DFT results

Within r2SCAN meta-GGA, the (11-20) surface of Sc2Hf3Ir3Cu2Sn2Sb3 in R3m is found to have a workfunction of 4.12 eV.
Within HSE06 hybrid DFT, TlSc3(BO3)4 in R32 is found to have a computed band-gap energy of 2.89 eV.
Within r2SCANh, AgIn7V7O28(ClO4) in No. 1 is found to have a net magnetic moment μ of 0.00 μ_B/atom.
Within HSE06 hybrid DFT, KNa2CuGe3Si in No. 31 is found to have a computed band-gap energy of 1.21 eV.
Within r2SCAN meta-GGA, a (10-10)-oriented Ti2SiC MAX phase surface (slab: large) is found to have a Cl adsorption energy (r2SCAN) of -1.60 eV, an OH adsorption energy (r2SCAN) of -1.15 eV and a r2SCAN adsorption energy of Cl relative to that of OH of -0.45 eV.
Within r2SCAN meta-GGA, La7Al8ThO24 in No. 155 is found to have a D_calc of 6.89 g/cm3, an energy above the lowest-energy combination of other phases of 41 meV/atom, an atomization energy per atom of 6.84 eV/atom and an electronic DOS g(E_F) of 0.11 per eV per atom.
BaLa11 in P-3m1 was studied in GGA-PBEsol, where its shear modulus of elasticity equals 18 GPa and its elastic modulus equals 43 GPa.
Within r2SCAN+rVV10, Ge2P2S6 in No. 148 is found to have a formation enthalpy of -0.25 eV/atom.
a (010)-oriented SmAl4C3N surface in No. 8 was studied in r2SCAN meta-GGA, where its molecular CH4 adsorption energy (DFT, r2SCAN) equals -0.35 eV.
Within r2SCAN meta-GGA, Be2OS in No. 122 is found to have a formation enthalpy of -1.86 eV/atom.
Within r2SCAN meta-GGA, LiSr4BiTe3 in Pmmn is found to have a net magnetic moment μ of 0.00 μ_B/atom.
CsLuO2 in No. 194 was studied in DD-RSH-CAM, where its computed DD-RSH-CAM band gap equals 5.34 eV.
NaO2 in Pnma was studied in r2SCAN meta-GGA, where its highest magnetic moment on any atom equals 0.31 Bohr magnetons, its spontaneous magnetization equals 0.00 T and its lowest energy among non-FM spin configurations, referenced to FM equals -9 meV per magnetic atom.
The (401) surface of Mg4Zn3O7 in C2/m was studied in r2SCAN meta-GGA, where its ionisation energy equals 4.71 eV.
LuBi3O6 in No. 148 was studied in r2SCAN meta-GGA, where its energy of the self-trapped electron level below the conduction band edge equals 1.93 eV, its self-trapping energy E_ST for electrons equals 0.48 eV and its self-trapping energy E_ST of an electron polaron on a metal or metalloid atom equals 0.48 eV.
Within r2SCAN+rVV10, LiPaO3 in No. 141 is found to have a formation enthalpy of -3.45 eV/atom.
Within r2SCAN+rVV10, KNi3Si6 in No. 164 is found to have a B_0 of 89 GPa.
Within HSE06 with spin-orbit coupling where it matters, at 300 K, Ga3AlO6 in P21/m (carriers: electrons) is found to have an n-type DOS effective mass m_d* at the HSE06 level of 0.32 m_0.
Ba9Nb10O30 in No. 2 was studied in r2SCAN meta-GGA, where its net magnetic moment μ equals 0.00 μ_B/atom.
BaSr3Ti2Ge2O12 in No. 123 was studied in r2SCAN meta-GGA, where its formation enthalpy equals -2.93 eV/atom.
beryllium silicon nitride in No. 26 was studied in DD-r2SCANH, where its computed band-gap energy equals 7.44 eV.
Within r2SCAN meta-GGA, CsNb3O7 in No. 62 (remark: the magnetic order is undecided) is found to have a net magnetic moment μ of 0.18 μ_B/atom.
Within r2SCAN+U+rVV10, a (102)-oriented Lu2Cu2O5 surface in No. 33 (remark: may be polar) is found to have a surface energy γ of 1.53 J m-2.
AgIn5Se8 in No. 216 was studied in HSE06 hybrid DFT, where its computed band-gap energy equals 0.16 eV. As measured, AgIn5Se8 (P-42m) has a band gap of 1.1 eV (polycrystal, UV-vis absorption edge).
A neutral Cu vacancy (V_{Cu}) in Hf5Ir2Cu3AlSn4 in No. 44 was studied in r2SCAN meta-GGA, where its net magnetic moment of the vacancy supercell relative to the pristine supercell equals 0.00 Bohr magnetons.
Within r2SCAN meta-GGA, Cr5S9 in No. 166 is found to have a shear modulus of elasticity of 33 GPa and an elastic modulus of 81 GPa.
The (01-15) surface of rhombohedral K2Sn2O3 in R-3m was studied in r2SCAN meta-GGA, where its surface energy γ equals 0.47 J m-2.
Within r2SCAN meta-GGA, a (10-1)-oriented LiY2SbO6 surface in No. 14 is found to have a surface energy γ of 1.21 J m-2.
Within HSE06 hybrid DFT, ZrTe2O8 in No. 13 is found to have a computed E_g (direct) of 4.34 eV and a computed SOC-corrected band gap of 4.35 eV.
Within r2SCAN meta-GGA, a (210)-oriented pyrite-type palladium diarsenide surface is found to have a surface energy γ of 1.10 J m-2.
CeIr3B in No. 8 was studied in r2SCAN meta-GGA, where its D_calc equals 15.73 g/cm3, its energy above the lowest-energy combination of other phases equals 11 meV/atom, its atomization energy per atom equals 7.03 eV/atom and its electronic DOS g(E_F) equals 0.69 per eV per atom.
a (101)-oriented NaPdSn surface in No. 62 was studied in r2SCAN meta-GGA (remark: on (101), C next to Na and Pd, O to Na and Sn), where its CO2 dissociation barrier starting from the gas-phase molecule at the r2SCAN level equals 0.72 eV, its r2SCAN CO2* dissociation barrier equals 1.73 eV and its E_TS(CO2 dissociation, r²SCAN) equals 0.72 eV.